Task: estimate the DFT-r2SCAN result for RhZn2 (space group I41/amd).
Answer: theoretical bandgap 0.00 eV

Task: estimate the DFT-r2SCAN result for CrTe2 (space group No. 58).
Answer: theoretical bandgap 0.00 eV

Task: estimate the DFT-HSE06 result for BeB2C2 (space group Cc).
Answer: theoretical bandgap 2.19 eV

Q: What does DFT-PBE give for Ir2VAl (space group Fm-3m)?
A: The theoretical bandgap is 0.00 eV.

Task: estimate the DFT-r2SCAN result for ScP2 (space group No. 62).
Answer: theoretical bandgap 0.00 eV

Task: estimate the DFT-HSE06 result for K2AgP (space group No. 63).
Answer: theoretical bandgap 1.83 eV

Q: What does r²SCANh give for Na2MnO2 (space group No. 71)?
A: The theoretical bandgap is 1.90 eV.

Task: estimate the DFT-HSE06 result for KGe3AsSe5 (space group No. 1).
Answer: theoretical bandgap 1.75 eV

Q: What does r²SCAN+U give for NaSrTiRuO6 (space group No. 2)?
A: The theoretical bandgap is 0.89 eV.

Q: What does DFT-PBE give for RbNaFe2O4 (space group No. 4)?
A: The theoretical bandgap is 1.58 eV.

Task: estimate the r²SCANh result for BaZnSiO4 (space group P63).
Answer: theoretical bandgap 5.19 eV

Task: estimate the r²SCAN+rVV10 result for Li2MnCl4 (space group No. 74).
Answer: theoretical bandgap 3.56 eV

Task: estimate the DFT-HSE06 result for LaTiO2N (space group No. 46).
Answer: theoretical bandgap 2.26 eV

Q: What does DFT-HSE06 give for In2AlHTe4 (space group No. 8)?
A: The theoretical bandgap is 1.56 eV.

Task: estimate the r²SCAN+U result for Na2CuFeO4 (space group No. 10).
Answer: theoretical bandgap 0.64 eV

Q: What does DD-r²SCANH with spin-orbit coupling give for Bi2GeO5 (space group No. 36)?
A: The theoretical bandgap is 4.19 eV.
Measurements on Bi2GeO5 (orthorhombic, Cmc21) find an optical gap of 3.35 eV (powder, nanostructure, from absorption edge near 370 nm, nanosheet microflowers, UV-vis diffuse reflectance).

Task: estimate the DFT-HSE06 result for alpha-Al2O3.
Answer: theoretical bandgap 8.16 eV
As measured, it has a band gap of 8.7 eV (hR10, ceramic, >99% purity).

Q: What does DFT-PBE give for KNa3WO5 (space group No. 12)?
A: The theoretical bandgap is 3.68 eV.

Task: estimate the r²SCAN+U result for CdFeF5 (space group No. 15).
Answer: theoretical bandgap 3.46 eV

Q: What does DFT-r2SCAN give for NaAuO2 (space group Pmma)?
A: The theoretical bandgap is 1.34 eV.

Q: What does DFT-r2SCAN give for V3C2 (space group R-3m)?
A: The theoretical bandgap is 0.00 eV.

Q: What does GW (G₀W₀@r²SCAN) give for KF (space group Fm-3m) (start: r²SCAN)?
A: The theoretical bandgap is 10.78 eV.
Measurements on it find a band gap of 11.0 eV.

Q: What does DFT-HSE06 give for KTaSe3 (space group Pna21)?
A: The theoretical bandgap is 0.00 eV.

Q: What does DFT-HSE06 give for Pb2TiSiO6 (space group No. 31)?
A: The theoretical bandgap is 4.48 eV.

Q: What does DFT-HSE06 give for La4Cu2O4Se3 (space group No. 166)?
A: The theoretical bandgap is 2.20 eV.

Task: estimate the DFT-PBE result for Cs5GdS4 (space group P-4m2).
Answer: theoretical bandgap 1.95 eV

Task: estimate the DFT-PBE result for o-CsCu5S3.
Answer: theoretical bandgap 0.34 eV
Measurements on it find a band gap of 1.41 eV (UV-vis diffuse reflectance).

Task: estimate the DFT-r2SCAN result for Y2CuGe2 (space group No. 12).
Answer: theoretical bandgap 0.00 eV

Task: estimate the DFT-r2SCAN result for LuTl2 (space group No. 65).
Answer: theoretical bandgap 0.00 eV

Q: What does GW (G₀W₀@r²SCAN) give for α-ZrNI (start: r²SCAN)?
A: The theoretical bandgap is 2.79 eV.

Q: What does DFT-HSE06 give for BaCuSi2P3 (space group No. 11)?
A: The theoretical bandgap is 1.12 eV.

Task: estimate the DFT-HSE06 result for LiNdO2 (space group No. 115) (remark: 4f levels left out).
Answer: theoretical bandgap 4.94 eV